First-principles data

Task: estimate the PET-OMat-S (machine-learned potential) result for FeSbS (P21/c).
Answer: atomic volume 16.6 Å³/atom
In experiments on it, the volume is 16.59 Å³/atom (diffraction).

Q: What does DFT-HSE06 give for MnCo2Al3 (P4/mmm) (remark: doubtful)?
A: The atomic volume is 12.4 Å³/atom.